Calculated properties

crystal  symmetry  system  observed  functional  remark  result
As<sub>3</sub>Ga<sub>4</sub>P  No. 160  -  -  DFT-PBE  -  lattice constant a 4.021 Å; cell parameter along the c axis 39.40 Å; volumetric mass density 4.827 g/cm³; average nearest-neighbor distance 2.446 Å; distance from gallium to the closest atom in its first coordination shell 2.389 Å; longest Ga–neighbour distance in the first coordination sphere 2.489 Å
Zn2GaAl3O8  Cm  +2.4% biaxial strain in the (100) plane  -  DFT-PBEsol  -  lattice constant a 16.86 Å; b-axis lattice constant 3.165 Å; cell parameter along the c axis 5.481 Å; volumetric mass density 4.678 g/cm³; average nearest-neighbor distance 1.922 Å; distance from gallium to the closest atom in its first coordination shell 1.857 Å
HfCl3  P63/mcm  at 0.5 GPa  -  r2SCAN+D3(BJ)  -  lattice constant a 6.235 Å; cell parameter along the c axis 5.892 Å; volumetric mass density 4.769 g/cm³; average nearest-neighbor distance 2.507 Å; distance from chlorine to the closest atom in its first coordination shell 2.507 Å; longest Cl–neighbour distance in the first coordination sphere 2.507 Å
MgPb<sub>2</sub>Se<sub>2</sub>Te  No. 164  ε_[0001] = +2.4%, uniaxial  -  DFT-PBEsol  -  lattice constant a 4.200 Å; cell parameter along the c axis 10.79 Å; volumetric mass density 7.294 g/cm³; average nearest-neighbor distance 2.967 Å; distance from lead to the closest atom in its first coordination shell 3.074 Å; longest Pb–neighbour distance in the first coordination sphere 3.180 Å
Ga<sub>4</sub>S<sub>3</sub>Te<sub>3</sub>  No. 71  at 1 GPa  -  DFT-r2SCAN  -  lattice constant a 3.786 Å; b-axis lattice constant 5.626 Å; cell parameter along the c axis 20.55 Å; volumetric mass density 5.750 g/cm³; average nearest-neighbor distance 2.618 Å; distance from sulfur to the closest atom in its first coordination shell 2.407 Å
paraelectric LiNbO<sub>3</sub>  -  under biaxial strain of -4.5% in the (0001) plane  unstrained LiNbO3 (R-3c): a = 5.138, c = 13.499 Å (diffraction); unstrained LiNbO3 (trigonal, R3c): density = 4.65 g/cm³  DFT-PBEsol  -  lattice constant a 4.950 Å; cell parameter along the c axis 14.16 Å; volumetric mass density 4.902 g/cm³; average nearest-neighbor distance 1.860 Å; distance from lithium to the closest atom in its first coordination shell 1.835 Å; longest Li–neighbour distance in the first coordination sphere 1.835 Å
BaCCo<sub>2</sub>N  No. 69  under biaxial strain of -1.5% in the (001) plane  -  DFT-PBEsol  -  lattice constant a 8.416 Å; b-axis lattice constant 8.466 Å; cell parameter along the c axis 9.128 Å; volumetric mass density 5.744 g/cm³; average nearest-neighbor distance 2.019 Å; distance from barium to the closest atom in its first coordination shell 3.191 Å
Cu<sub>6</sub>GeSn  No. 25  -  -  DFT-PBEsol  -  lattice constant a 4.197 Å; b-axis lattice constant 5.433 Å; cell parameter along the c axis 4.576 Å; volumetric mass density 9.114 g/cm³; average nearest-neighbor distance 2.576 Å
YInN2  P4/mmm  -2% uniaxial strain along [110]  -  DFT-PBE  -  lattice constant a 3.380 Å; cell parameter along the c axis 4.841 Å; volumetric mass density 6.961 g/cm³; average nearest-neighbor distance 2.359 Å; distance from yttrium to the closest atom in its first coordination shell 2.359 Å; longest Y–neighbour distance in the first coordination sphere 2.420 Å
NbSe<sub>2</sub>  No. 194  at 3 GPa  NbSe2 (P63/mmc) at ambient pressure: a = 3.445 Å (powder X-ray diffraction), density = 6480 kg/m³  PBE+D3(BJ)  -  lattice constant a 3.383 Å; cell parameter along the c axis 11.86 Å; volumetric mass density 7.089 g/cm³; average nearest-neighbor distance 2.578 Å; distance from selenium to the closest atom in its first coordination shell 2.578 Å; longest Se–neighbour distance in the first coordination sphere 2.578 Å
Cd<sub>2</sub>SSe  No. 166  -  -  DFT-PBE  -  lattice constant a 3.973 Å; cell parameter along the c axis 19.51 Å; volumetric mass density 6.275 g/cm³; average nearest-neighbor distance 2.794 Å
AlGa<sub>3</sub>In<sub>2</sub>P<sub>6</sub>  No. 8  -  -  DFT-PBE  -  lattice constant a 20.76 Å; b-axis lattice constant 3.993 Å; cell parameter along the c axis 6.934 Å; volumetric mass density 3.990 g/cm³; average nearest-neighbor distance 2.409 Å; lattice angle β of the conventional cell 109.3 °
Al<sub>2</sub>BrClSe<sub>2</sub>  No. 25  under biaxial strain of -1.2% in the (001) plane  -  PBE+D3(BJ)  -  lattice constant a 3.487 Å; b-axis lattice constant 5.110 Å; cell parameter along the c axis 7.478 Å; volumetric mass density 4.078 g/cm³; average nearest-neighbor distance 2.456 Å; distance from aluminum to the closest atom in its first coordination shell 2.373 Å
C<sub>2</sub>SiW  No. 156  under biaxial strain of -1% in the (0001) plane  -  DFT-PBEsol  -  lattice constant a 3.061 Å; cell parameter along the c axis 11.15 Å; volumetric mass density 8.657 g/cm³; average nearest-neighbor distance 1.928 Å; distance from tungsten to the closest atom in its first coordination shell 2.007 Å; longest W–neighbour distance in the first coordination sphere 2.097 Å
Al<sub>4</sub>Co<sub>2</sub>MoW  No. 25  under biaxial strain of -1% in the (001) plane  -  DFT-PBE  not the ground state  lattice constant a 3.473 Å; b-axis lattice constant 3.820 Å; cell parameter along the c axis 8.310 Å; volumetric mass density 7.613 g/cm³; average nearest-neighbor distance 2.581 Å; distance from cobalt to the closest atom in its first coordination shell 2.573 Å
Ni<sub>2</sub>PdPtSi<sub>4</sub>  No. 6  -  -  DFT (LDA)  -  lattice constant a 5.284 Å; b-axis lattice constant 3.423 Å; cell parameter along the c axis 5.779 Å; volumetric mass density 8.439 g/cm³; average nearest-neighbor distance 2.309 Å; lattice angle β of the conventional cell 90.40 °
FeNiPt  No. 156  under biaxial strain of +3% in the (0001) plane  -  DFT-PBEsol  -  lattice constant a 2.720 Å; cell parameter along the c axis 6.115 Å; volumetric mass density 13.13 g/cm³; average nearest-neighbor distance 2.500 Å; distance from platinum to the closest atom in its first coordination shell 2.632 Å; longest Pt–neighbour distance in the first coordination sphere 2.720 Å
CSi<sub>3</sub>Ti<sub>5</sub>  No. 193  under biaxial strain of +1% in the (0001) plane  -  DFT-PBEsol  -  lattice constant a 7.485 Å; cell parameter along the c axis 5.078 Å; volumetric mass density 4.524 g/cm³; average nearest-neighbor distance 2.387 Å; distance from carbon to the closest atom in its first coordination shell 2.149 Å; longest C–neighbour distance in the first coordination sphere 2.149 Å
NiAl2In  P2/m  +2.4% biaxial strain in the (001) plane  -  DFT-PBE  -  lattice constant a 5.417 Å; b-axis lattice constant 3.113 Å; cell parameter along the c axis 8.516 Å; volumetric mass density 5.384 g/cm³; average nearest-neighbor distance 2.641 Å; distance from indium to the closest atom in its first coordination shell 2.608 Å
BCCo  No. 187  at 3 GPa  -  DFT-PBE  -  lattice constant a 2.729 Å; cell parameter along the c axis 3.552 Å; volumetric mass density 5.925 g/cm³; average nearest-neighbor distance 1.842 Å; distance from cobalt to the closest atom in its first coordination shell 2.374 Å; longest Co–neighbour distance in the first coordination sphere 2.374 Å
Ba<sub>3</sub>O<sub>9</sub>TaTi<sub>2</sub>  No. 123  ε_[110] = +2%, uniaxial  -  DFT-PBE  -  lattice constant a 4.099 Å; cell parameter along the c axis 12.22 Å; volumetric mass density 6.733 g/cm³; average nearest-neighbor distance 2.176 Å; distance from barium to the closest atom in its first coordination shell 2.797 Å; longest Ba–neighbour distance in the first coordination sphere 2.993 Å
Fe7Co4Ni3  Pm  -  -  DFT-PBEsol  -  lattice constant a 5.596 Å; b-axis lattice constant 3.444 Å; cell parameter along the c axis 7.927 Å; volumetric mass density 8.814 g/cm³; average nearest-neighbor distance 2.461 Å; lattice angle β of the conventional cell 98.12 °
AlFe<sub>2</sub>O<sub>4</sub> spinel  -  -  a = 8.31 Å (powder XRD)  DFT-PBEsol  -  lattice constant a 8.288 Å; volumetric mass density 4.729 g/cm³; average nearest-neighbor distance 1.875 Å; distance from iron to the closest atom in its first coordination shell 2.070 Å; longest Fe–neighbour distance in the first coordination sphere 2.070 Å
GaAl5As6  Pmm2  +3% biaxial strain in the (001) plane  -  DFT-PBE  -  lattice constant a 4.179 Å; b-axis lattice constant 12.54 Å; cell parameter along the c axis 5.564 Å; volumetric mass density 3.725 g/cm³; average nearest-neighbor distance 2.509 Å; distance from arsenic to the closest atom in its first coordination shell 2.505 Å